Simulation summary

ordered In$_{0.5}$Ga$_{0.5}$Te [R3m, No. 160], temperature: 300 | r²SCAN+rVV10 | lattice thermal conductivity along c at 300 K by the Boltzmann equation in r2SCAN: 1.25 W/(m K)
TaP [P-6m2], (11-20) surface | r²SCAN | surface energy: 2.72 J/m²
Os$_{3}$Ge$_{4}$As$_{3}$ [Im$\bar{3}$m, No. 229] | r²SCAN+rVV10 | bulk modulus: 182 GPa
Al$_{2}$Ni$_{2}$CuCs$_{5}$O$_{10}$ [P1, No. 1] | HSE06 (remark: the magnetic order is undecided) | net magnetic moment: 0.00 μB per atom
SnZnCs$_{2}$Te$_{4}$ [C2/c, No. 15], (11$\bar{1}$) slab | r²SCAN+rVV10 | surface energy: 0.25 J/m²
Si$_{8}$BC$_{8}$P [P3m1, No. 156] | r²SCAN+rVV10 | net magnetic moment: 0.00 μB per atom
Ni2RhIr2 [Cmcm] | r²SCAN | volume: 12.8 Å³ per atom
ErSi [Pnma, No. 62] | r²SCAN+rVV10 | formation energy: -0.93 eV per atom
AuPt$_{2}$Ba [R$\bar{3}$m, No. 166], (10$\bar{1}$4) slab | PBEsol | work function: 3.67 eV
Mn5Si3-type Y$_{5}$Si$_{3}$ | r²SCAN | bulk modulus: 75 GPa
Ga$_{2}$ZnGeN$_{4}$ [I$\bar{4}$2m, No. 121] | HSE06 | calculated least direct gap: 3.04 eV [observed: Ga2ZnGeN4 (alloy, P63mc): band gap 3.02 eV]
Y3BiTe2 [Immm] | r²SCAN+rVV10 | bulk modulus: 65 GPa
ZrO$_{4}$Se [P2$_{1}$/m, No. 11] | r²SCAN+D4 | density: 4.52 g/cm³ | energy above competing phases: 61 meV/atom
Al$_{2}$Ga$_{2}$Au$_{3}$CuTe$_{8}$ [P$\bar{4}$, No. 81] | strained cells' levels (r²SCAN, without spin-orbit coupling) | holes' deformation potential: 2.0 eV
MgSr$_{3}$O [Pm$\bar{3}$m, No. 221] | r²SCAN+rVV10 | density: 3.42 g/cm³ | energy above competing phases: 68 meV/atom | cohesive energy: 3.28 eV/atom | states at Fermi level: 0.72 per eV per atom
MgBi$_{2}$O$_{2}$F$_{4}$ [P2$_{1}$/c, No. 14] | HSE06 | formation energy: -2.41 eV per atom
Co$_{3}$GeSi$_{5}$ [P3m1, No. 156] | r²SCAN, from the Fermi surface | mean plasma frequency: 6.08 eV
IrOs$_{2}$Re$_{4}$ [Cmcm, No. 63] | r²SCAN | shear modulus: 245 GPa | Young's modulus: 612 GPa
Zn$_{2}$AgTlAs$_{2}$S$_{6}$ [I$\bar{4}$2m, No. 121] | r²SCAN | calculated band gap: 1.50 eV
CsGaSn₂₄Ge₄Sb₄ [F4̄3m, No. 216] | HSE06 | calculated least direct gap: 0.79 eV | density: 5.06 g/cm³ | energy above competing phases: 59 meV/atom
GaHgAgTe$_{3}$ [Cm, No. 8] | r²SCAN | formation energy: -0.28 eV per atom
WB2S4 [P3m1], (0001) surface | r²SCAN+rVV10 | surface energy: 0.18 J/m²
SeOF2 [Pca21] | r²SCAN+D4 | volume: 15.7 Å³ per atom [observed: volume 16.44 Å³/atom (diffraction)]
Sn$_{12}$AgPd$_{11}$Mg$_{9}$Li$_{15}$ [P3m1, No. 156] | PBEsol | net magnetic moment: 0.00 μB per atom